DFT results

Cr2P [I41/amd], on the lattice of Mo2P by revPBE => magnetic moment 2.05 μB per atom
Sc2GaAlSe6 [Cm] by SevenNet-l3i5+D3(BJ) (machine-learned potential) (remark: without LO-TO splitting) => highest optical phonon frequency at Γ 318 cm^-1
orthorhombic YAlO₃ (yttrium aluminum oxide) [Imma] by LDA (VWN) => hole effective mass mh* harmonically averaged over directions 0.956 m_e
hexagonal CaReH₉ (calcium rhenium hydride) [P6₃/mmc] by DFT (PBEsol) => mean atomic volume 7.9 Å3/atom
cubic TiBaO₃ [Pm3̄m] by DFT (r2SCAN) (remark: doubtful: it includes the strain energy of another functional's geometry) => formation energy -3.39 eV atom⁻¹ [experimental value: TiBaO3 (P4mm): formation enthalpy = -3.424 eV/atom]
HfZrCN [Cm] by MACE-MPA-0 (machine-learned potential) => mean atomic volume 12.4 Å3/atom
In₂SSeTe, isolated sheet by DFT (LDA) => electronic DOS in a window of about ±0.2 eV centered on the Fermi energy 0.243 states/eV per atom
orthorhombic CoNiB (cobalt nickel boride) [Fmmm], under 4 GPa pressure by DFT (PBEsol) => longest center-to-vertex distance in the B coordination polyhedron 2.102 Å, volume change -1.341 %
trigonal HfTaAlC (hafnium tantalum aluminum carbide) [P3̄m1] by PET-MAD-S 1.6 (machine-learned potential) => G_VRH 118.0 GPa, Hill-averaged Young's modulus 280.9 GPa, single-crystal elastic constant C11 292.2 GPa, single-crystal elastic constant C12 62.43 GPa, single-crystal elastic constant C13 92.72 GPa, single-crystal elastic constant C33 280.9 GPa
cubic Fe [Fm3̄m] by DFT (PBE) (remark: doubtful) => bulk modulus B0 283 GPa [experimental value: Fe (phase not stated): bulk modulus = 172.1 GPa (80 K)]
tetragonal Co₂PtNi₉ intermetallic [P4/mmm] by DFT (PBE) => theoretical density 10.26 g/cc, average nearest-neighbor distance 2.480 Å, cell parameter a 3.573 Å, lattice constant c 10.66 Å, mean distance between the cobalt site and the 12 closest atoms 2.496 Å
orthorhombic ordered Cd₀.₇₅Zn₀.₂₅S [Cmmm] by DFT (PBE) (remark: doubtful: it includes the strain energy of another functional's geometry) => formation energy -0.47 eV atom⁻¹
monoclinic HgNCl [P2₁/c], under 4 GPa pressure by GLLB-SC => hole effective mass mh* harmonically averaged over directions 0.500 m_e
Bi₆SSe₄Te₄, isolated sheet by LAK (remark: doubtful) => electron affinity χ 4.59 eV
monoclinic ordered Al₁.₅Ga₀.₅O₃ [Cm], biaxially strained by -1.5% in the (010) plane by DFT (r2SCAN) => theoretical bandgap energy 4.97 eV [experimental value: Al1.5Ga0.5O3 (alloy, R-3c): band gap = 7.88 eV (film, XPS energy-loss onset)]
YSc4InN6 [Cm] by PET-OMAD-S+D3(BJ) (machine-learned potential) (remark: without LO-TO splitting) => highest optical phonon frequency at Γ 607 cm^-1